Calculated properties

Task: estimate the r²SCAN result for a freestanding sheet of Pb2SSe.
Answer: unit-cell edge length a 4.297 Å, lattice parameter b 4.354 Å, ⟨dNN⟩ 2.728 Å, out-of-plane distance between the outermost atoms 2.842 Å and mean nearest-neighbour (NN) distance of selenium for a coordination number of 5 3.004 Å

Task: estimate the rVV10 result for Al substituting for Mo in MoVS2Se2 (P-6m2) (1 in 4).
Answer: unit-cell edge length a 3.314 Å, length of lattice vector c 12.49 Å, avg. dopant–NN distance (6 neighbors) 2.561 Å and change in average atomic volume 1.326 %

Task: estimate the r²SCAN result for C9Mo17Nb (No. 8).
Answer: unit-cell edge length a 10.89 Å, lattice parameter b 9.046 Å and length of lattice vector c 7.056 Å

Q: What does r²SCAN give for Ag5CuSc6 (No. 71)?
A: The unit-cell edge length a is 4.791 Å, the lattice parameter b is 6.775 Å and the length of lattice vector c is 14.37 Å.

Q: What does r²SCAN give for Sb substituting for Ti in Cs2Ag2TiS4 (P42/mcm) (1 in 4)?
A: The unit-cell edge length a is 6.120 Å, the length of lattice vector c is 13.80 Å, the avg. dopant–NN distance (4 neighbors) is 2.497 Å and the change in average atomic volume is 2.083 %.

Task: estimate the r²SCAN result for Cd2PSb3Sn2 (No. 5).
Answer: unit-cell edge length a 14.05 Å, lattice parameter b 6.435 Å, length of lattice vector c 6.376 Å and lattice parameter β (conventional cell) 116.2 °

Task: estimate the r²SCAN result for a freestanding sheet of PtS2Se4Ta2.
Answer: unit-cell edge length a 3.359 Å, lattice parameter b 18.87 Å and out-of-plane distance between the outermost atoms 3.498 Å

Q: What does HSE06 give for the Cl_O defect (6-fold site) in Ca4F2O3 (No. 12) (1 in every 9 substituted)?
A: The unit-cell edge length a is 11.77 Å, the lattice parameter b is 3.411 Å, the length of lattice vector c is 8.862 Å, the avg. dopant–NN distance (6 neighbors) is 2.761 Å and the change in average atomic volume is 4.938 %.

Q: What does r²SCAN give for the Ba_Ca defect in Ca2Sb3Sr3 (No. 193) (1 in every 8 substituted)?
A: The unit-cell edge length a is 9.468 Å, the length of lattice vector c is 7.232 Å, the avg. dopant–NN distance (14 neighbors) is 3.776 Å and the change in average atomic volume is 2.150 %.

Task: estimate the r²SCAN result for the Ga_Zn defect in IrLaZn (No. 157) (1 in every 9 substituted).
Answer: unit-cell edge length a 7.310 Å, length of lattice vector c 4.059 Å, avg. dopant–NN distance (12 neighbors) 3.053 Å and change in average atomic volume 0.192 %

Q: What does r²SCAN give for Hf substituting for Y (8-fold site) in Y5Si3 (P63/mcm) (1 in 20)?
A: The unit-cell edge length a is 8.423 Å, the length of lattice vector c is 6.343 Å, the avg. dopant–NN distance (8 neighbors) is 2.977 Å and the change in average atomic volume is -1.645 %.

Task: estimate the PBEsol result for the Al_Pt defect in CoFe2Pt (No. 187) (x_Al = 11.1%).
Answer: unit-cell edge length a 2.624 Å, length of lattice vector c 8.216 Å, avg. dopant–NN distance (12 neighbors) 2.632 Å and change in average atomic volume -0.769 %

Task: estimate the r²SCAN result for the Sr_Mg defect in Ca2MgO6Ru (No. 12) (1 in every 4 substituted).
Answer: unit-cell edge length a 9.473 Å, lattice parameter b 5.519 Å, length of lattice vector c 5.544 Å, avg. dopant–NN distance (6 neighbors) 2.328 Å and change in average atomic volume 5.365 %

Q: What does r²SCAN give for the Ge_Ni defect in L12 MnNi3 (1 in every 24 substituted)?
A: The unit-cell edge length a is 3.559 Å, the avg. dopant–NN distance (12 neighbors) is 2.542 Å and the change in average atomic volume is 0.956 %.

Task: estimate the r²SCAN result for the Mo_Mn defect (14-fold site) in LaMn12 (No. 139) (x_Mo = 4.17%) (remark: doubtful).
Answer: unit-cell edge length a 9.025 Å, length of lattice vector c 5.166 Å, mean dopant–nearest-neighbour distance 2.484 Å and change in average atomic volume 14.22 %

Task: estimate the r²SCAN result for AlAu3Ba2Zn4 (No. 115).
Answer: unit-cell edge length a 4.509 Å and length of lattice vector c 11.08 Å

Task: estimate the r²SCAN result for Zr4GeSi (P4/mcc).
Answer: unit-cell edge length a 6.654 Å and length of lattice vector c 5.345 Å

Task: estimate the r2SCAN+D3(BJ) result for the Sn_In defect in GeInTe (No. 166) (1 in every 8 substituted).
Answer: unit-cell edge length a 4.213 Å, avg. dopant–NN distance (4 neighbors) 2.819 Å and change in average atomic volume 0.455 %

Q: What does r²SCAN give for the P_N defect in Ca3NZn (No. 221) (1 in every 8 substituted)?
A: The unit-cell edge length a is 4.946 Å, the avg. dopant–NN distance (6 neighbors) is 2.670 Å and the change in average atomic volume is 4.841 %.

Task: estimate the r²SCAN result for the P_Te defect (site 3 of 4) in Cd3Hg3S2Te4 (No. 6) (1 in every 8 substituted).
Answer: unit-cell edge length a 7.676 Å, lattice parameter b 4.432 Å, length of lattice vector c 10.96 Å, avg. dopant–NN distance (4 neighbors) 2.497 Å and change in average atomic volume -3.167 %

Task: estimate the r2SCAN+rVV10 result for MoSnTe4 (No. 187).
Answer: unit-cell edge length a 3.641 Å and length of lattice vector c 14.90 Å

Task: estimate the r²SCAN result for the Te_Al defect in cubic double perovskite AlNbO6Sr2 (1 in every 4 substituted).
Answer: unit-cell edge length a 7.902 Å, avg. dopant–NN distance (6 neighbors) 2.086 Å and change in average atomic volume 4.478 %

Q: What does r²SCAN give for AlFe6Ir (No. 12)?
A: The unit-cell edge length a is 7.142 Å, the lattice parameter b is 4.124 Å, the length of lattice vector c is 7.180 Å, the D_calc is 9.222 g/cm3, the ⟨dNN⟩ is 2.510 Å and the mean nearest-neighbour (NN) distance of aluminum for a coordination number of 8 is 2.535 Å.

In experiments on Cu2S4SiZn (Pmn21), a = 7.437, b = 6.4, c = 6.139 Å (single crystal, 296 K, single-crystal X-ray diffraction, on the paper's own axes).
Task: estimate the HSE06 result for wurtz-stannite Cu2S4SiZn.
Answer: unit-cell edge length a 7.354 Å, lattice parameter b 6.481 Å and length of lattice vector c 6.151 Å